SCAN+rVV10 gives Sn₂Te₃ (space group No. 166) a volume of 31.5 Å³/atom.
LDA gives 1T-HfSe₂ a volume of 23.1 Å³/atom.
HSE06 predicts that MoPd₂Au₂ (space group No. 164) has a volume of 16.0 Å³/atom.
MACE-MPA-0 (machine-learned potential) gives Pd₃In (space group No. 221) a volume of 16.8 Å³/atom.
rVV10 gives Be₂Cl₃I (space group No. 8) a volume of 25.7 Å³/atom.
MS-PBEl predicts that MoN (space group No. 194) has a volume of 10.0 Å³/atom. Experiment gives MoN (P63mc) a volume of 10.01 Å³/atom (diffraction).
mBEEF predicts that Hf2PdSi2 (space group Immm) has a volume of 16.1 Å³/atom.
vdW-DF2 predicts that GeClBr (space group C2/m) has a volume of 31.4 Å³/atom.
r2SCAN gives LaPtInGa₂ (space group No. 22) a volume of 20.9 Å³/atom.
r2SCAN gives AlAsO4 (space group Cmcm) a volume of 10.5 Å³/atom. Measurements on AlAsO4 (P3121) find a volume of 13.63 Å³/atom (293 K, diffraction).
BEEF-vdW gives MnPd₃ (space group No. 166) a volume of 15.6 Å³/atom. As measured, MnPd3 (I4/mmm) has a volume of 14.83 Å³/atom (diffraction).
PET-MAD-S 1.6 (machine-learned potential) predicts that AgHg₂InSe₄ (space group No. 121) has a volume of 28.9 Å³/atom.
LDA predicts that Cs₃Ag₂I (space group No. 123) (remark: doubtful: it relaxed to a cell whose proportions differ from the given one's by over 8%) has a volume of 39.1 Å³/atom.
PET-OMAD-S (machine-learned potential) gives MgScS2 (space group R-3m) a volume of 17.3 Å³/atom.
LDA predicts that RbHgP (space group P4/nmm) has a volume of 26.0 Å³/atom.
SevenNet-0 (machine-learned potential) predicts that La2Pd2PNO2 (space group P4mm) (remark: doubtful: it relaxed to a cell whose proportions differ from the given one's by over 8%) has a volume of 17.1 Å³/atom.